Calculated properties

Ti4CN3 (space group C2/m), under uniaxial strain of -0.8% in the [100] direction | DFT (PBEsol) | unit cell dimension a 9.840 Å | b 2.994 Å | lattice parameter c 5.182 Å | theoretical density 5.423 g/cm3 | nearest-neighbor distance averaged over all atoms 2.102 Å | min. Ti–1NN distance 2.099 Å
ordered Mg0.625Zn0.375S (space group R3m) | DFT (PBE) | unit cell dimension a 3.644 Å | lattice parameter c 73.33 Å | theoretical density 3.392 g/cm3 | nearest-neighbor distance averaged over all atoms 2.587 Å | min. Mg–1NN distance 2.593 Å | distance from Mg to its farthest first-shell neighbor 2.667 Å
PtIrGeSi (space group Pmn21), -1% uniaxial strain along [010] | DFT (PBEsol) | unit cell dimension a 3.612 Å | b 5.446 Å | lattice parameter c 6.113 Å | theoretical density 13.48 g/cm3 | nearest-neighbor distance averaged over all atoms 2.436 Å | min. Pt–1NN distance 2.447 Å
Mn2NiAuSb2 (space group R3m), pressurized to 6 GPa | DFT (PBEsol) | unit cell dimension a 4.205 Å | lattice parameter c 21.02 Å | theoretical density 9.425 g/cm3 | nearest-neighbor distance averaged over all atoms 2.506 Å | min. Mn–1NN distance 2.431 Å | distance from Mn to its farthest first-shell neighbor 2.932 Å
Ga3PAs2 (space group P3m1) | DFT (PBEsol) | unit cell dimension a 3.950 Å | lattice parameter c 9.681 Å | theoretical density 4.949 g/cm3 | nearest-neighbor distance averaged over all atoms 2.401 Å
AuC6 (space group P6/mmm), pressurized to 3 GPa | DFT (PBEsol) | unit cell dimension a 4.255 Å | lattice parameter c 4.994 Å | theoretical density 5.705 g/cm3 | nearest-neighbor distance averaged over all atoms 1.620 Å | min. C–1NN distance 1.411 Å | distance from C to its farthest first-shell neighbor 1.422 Å
LiBVO4 (space group Pnma) | PBE+U | unit cell dimension a 9.121 Å | b 3.111 Å | lattice parameter c 9.399 Å
SnGe3SSe3 (space group Pm), under uniaxial strain of +1.2% in the [010] direction | rev-vdW-DF2 | unit cell dimension a 4.379 Å | b 3.952 Å | lattice parameter c 11.05 Å | theoretical density 5.258 g/cm3 | nearest-neighbor distance averaged over all atoms 2.565 Å | min. Ge–1NN distance 2.407 Å
PbZnS2 (space group R-3m) | DFT (PBE) | unit cell dimension a 3.889 Å | lattice parameter c 19.56 Å | theoretical density 6.545 g/cm3 | nearest-neighbor distance averaged over all atoms 2.699 Å
CdSiN2 (space group P3m1), pressurized to 3 GPa | DFT (PBE) | unit cell dimension a 3.128 Å | lattice parameter c 5.774 Å | theoretical density 5.719 g/cm3 | nearest-neighbor distance averaged over all atoms 1.837 Å
Ba2TiSnO6 (space group P4/mmm), -1% biaxial strain parallel to (001) | DFT (PBE) | unit cell dimension a 5.736 Å | lattice parameter c 4.150 Å | theoretical density 6.534 g/cm3 | nearest-neighbor distance averaged over all atoms 2.182 Å | min. O–1NN distance 1.972 Å | distance from O to its farthest first-shell neighbor 2.084 Å
La2TiFeO6 (space group R-3), +2% biaxial strain parallel to (0001) | DFT (PBEsol) | unit cell dimension a 5.711 Å | lattice parameter c 12.99 Å | theoretical density 6.481 g/cm3 | nearest-neighbor distance averaged over all atoms 2.068 Å | min. Ti–1NN distance 1.970 Å | distance from Ti to its farthest first-shell neighbor 1.970 Å
NdNiPdAl3 (space group P63/mmc) | DFT (PBEsol) | unit cell dimension a 5.340 Å | lattice parameter c 8.213 Å | theoretical density 6.392 g/cm3 | nearest-neighbor distance averaged over all atoms 2.653 Å
K2FeP2O7 (space group P-421m) | PBE+U | unit cell dimension a 8.204 Å | lattice parameter c 5.633 Å
Li4MoFe3P4 (space group Amm2), -1% biaxial strain parallel to (100) | DFT (PBE) | unit cell dimension a 3.705 Å | b 7.424 Å | lattice parameter c 12.15 Å | theoretical density 4.124 g/cm3 | nearest-neighbor distance averaged over all atoms 2.367 Å | min. P–1NN distance 2.227 Å
Rb2SiF6 (space group Fm-3m), under uniaxial strain of -1% in the [111] direction | DFT (PBEsol) | unit cell dimension a 8.395 Å | theoretical density 3.514 g/cm3 | nearest-neighbor distance averaged over all atoms 1.987 Å | min. Rb–1NN distance 2.981 Å | distance from Rb to its farthest first-shell neighbor 3.006 Å | average Poisson strain 0.293 %; vs observed: unstrained Rb2SiF6 (Fm-3m): a = 8.446 Å (293 K, powder X-ray diffraction), density = 3.332 g/cm³
Cs3BrI2 (space group P4/mmm), +0.5% biaxial strain parallel to (001) | DFT (PBEsol) | unit cell dimension a 4.444 Å | lattice parameter c 13.26 Å | theoretical density 4.642 g/cm3 | nearest-neighbor distance averaged over all atoms 3.821 Å | min. Br–1NN distance 3.761 Å | distance from Br to its farthest first-shell neighbor 3.761 Å
layered perovskite Sr2MoO4 (space group I4/mmm) | DFT (PBEsol) | unit cell dimension a 3.879 Å | lattice parameter c 12.85 Å | theoretical density 5.759 g/cm3 | nearest-neighbor distance averaged over all atoms 2.119 Å | min. O–1NN distance 1.939 Å | distance from O to its farthest first-shell neighbor 2.100 Å; vs observed: a = 3.918, c = 12.854 Å (powder X-ray diffraction)
CoNiSi4 (space group C2/m), under uniaxial strain of +3% in the [001] direction | DFT (PBE) | unit cell dimension a 12.57 Å | b 3.766 Å | lattice parameter c 6.808 Å | theoretical density 4.809 g/cm3 | nearest-neighbor distance averaged over all atoms 2.327 Å | min. Si–1NN distance 2.321 Å
Cs2AuSbCl6 (space group P4/mmm), pressurized to 3 GPa | DFT (PBEsol) | unit cell dimension a 5.130 Å | lattice parameter c 10.49 Å | theoretical density 4.796 g/cm3 | nearest-neighbor distance averaged over all atoms 2.748 Å | min. Cl–1NN distance 2.565 Å | distance from Cl to its farthest first-shell neighbor 2.666 Å
Hf2Ti3SiCN3 (space group Imm2), pressurized to 6 GPa | DFT (PBEsol) | unit cell dimension a 3.106 Å | b 4.402 Å | lattice parameter c 17.67 Å | theoretical density 8.010 g/cm3 | nearest-neighbor distance averaged over all atoms 2.128 Å | min. C–1NN distance 2.082 Å
TiV2Co20Si6 (space group Fm-3m) | DFT (PBE) | unit cell dimension a 11.02 Å
Ti2Co2GeSi (space group P-6), +3% uniaxial strain along [0001] | DFT (r2SCAN) | unit cell dimension a 5.989 Å | lattice parameter c 7.674 Å | theoretical density 6.568 g/cm3 | nearest-neighbor distance averaged over all atoms 2.408 Å | min. Ti–1NN distance 2.586 Å | distance from Ti to its farthest first-shell neighbor 3.107 Å
Ga4P2SbAs (space group Cm) | DFT (PBEsol) | unit cell dimension a 14.85 Å | b 3.992 Å | lattice parameter c 6.909 Å | theoretical density 4.921 g/cm3 | nearest-neighbor distance averaged over all atoms 2.408 Å | β angle of the conventional unit cell 117.6 degrees
Hf2Ta3C5 (space group C2/m), under uniaxial strain of -3% in the [010] direction | DFT (PBE) | unit cell dimension a 10.19 Å | b 4.414 Å | lattice parameter c 7.204 Å | theoretical density 13.90 g/cm3 | nearest-neighbor distance averaged over all atoms 2.207 Å | min. Hf–1NN distance 2.207 Å
Ho2Fe17C (space group C2/m) | DFT (PBE) | unit cell dimension a 9.583 Å | b 8.571 Å | lattice parameter c 6.385 Å | β angle of the conventional unit cell 99.20 degrees
FeRu (space group P4/nmm), -1.5% biaxial strain parallel to (001) | DFT (PBEsol) | unit cell dimension a 2.657 Å | lattice parameter c 13.59 Å | theoretical density 10.87 g/cm3 | nearest-neighbor distance averaged over all atoms 2.495 Å | min. Fe–1NN distance 2.395 Å | distance from Fe to its farthest first-shell neighbor 3.197 Å
ZrPt2NiSi4 (space group Pm) | DFT (PBEsol) | unit cell dimension a 5.638 Å | b 3.573 Å | lattice parameter c 6.042 Å | theoretical density 8.902 g/cm3 | nearest-neighbor distance averaged over all atoms 2.422 Å | β angle of the conventional unit cell 90.40 degrees
V6PtSi (space group Pm-3) | DFT (PBE) | unit cell dimension a 4.761 Å | theoretical density 8.137 g/cm3 | nearest-neighbor distance averaged over all atoms 2.422 Å
BaSc2TiO6 (space group R32) | DFT (PBE) | unit cell dimension a 5.656 Å | lattice parameter c 14.67 Å | theoretical density 4.548 g/cm3 | nearest-neighbor distance averaged over all atoms 1.988 Å | min. Ti–1NN distance 1.838 Å | distance from Ti to its farthest first-shell neighbor 1.838 Å
ordered Sn0.2Si0.8C (space group P3m1), under uniaxial strain of +1% in the [1-100] direction | DFT (PBEsol) | unit cell dimension a 3.196 Å | lattice parameter c 13.05 Å | theoretical density 4.210 g/cm3 | nearest-neighbor distance averaged over all atoms 1.904 Å | min. Si–1NN distance 1.846 Å | distance from Si to its farthest first-shell neighbor 1.946 Å
Hf3ZrN4 (space group C2/m), +2% uniaxial strain along [001] | DFT (PBEsol) | unit cell dimension a 10.52 Å | b 3.172 Å | lattice parameter c 5.631 Å | theoretical density 12.28 g/cm3 | nearest-neighbor distance averaged over all atoms 2.243 Å | min. Hf–1NN distance 2.227 Å